| crystal | symmetry | case | functional | volume [Å3/atom] | measured |
|---|---|---|---|---|---|
| HgCd$_2$Se$_2$Te | Imm2, #44 | - | hybrid DFT (HSE06) | 31 | - |
| ordered Fe$_3$Si$_{0.5}$Ge$_{0.5}$ | Pm-3, #200 | 1:1 superlattice | DFT (LDA) | 11 | - |
| BaSr3In4P4 | I4mm | - | hybrid DFT (HSE06) | 30 | - |
| AgHgAl2O4 | P-6m2 | - | DFT (r2SCAN) | 12 | - |
| PtPdFeMg | Pmmm, #47 | 1:1 superlattice | DFT-PBEsol | 14 | - |
| CsCl-type RhIn | Pm-3m | - | MACE-MPA-0 (machine-learned potential) | 17 | volume = 16.32 Å³/atom (diffraction) |
| TaPd | P4/nmm | - | DFT-PBEsol | 16 | - |
| Sr$_2$BaTeSeS | P1, #1 | 1:1 superlattice | DFT (r2SCAN) | 34 | - |
| CdMgRbCsSb$_2$ | Pm, #6 | 2:2 superlattice | DFT-PBEsol | 34 | - |
| Cu$_3$Ba$_2$ | R-3m, #166 | - | DFT (r2SCAN) | 29 | - |
| GaLiCo$_4$Ge$_2$ | P4/nmm, #129 | 2:2 superlattice | DFT-PBEsol | 11 | - |
| VPdPt | Pmmn | 2 + 2 superlattice | DFT-PBEsol | 14 | - |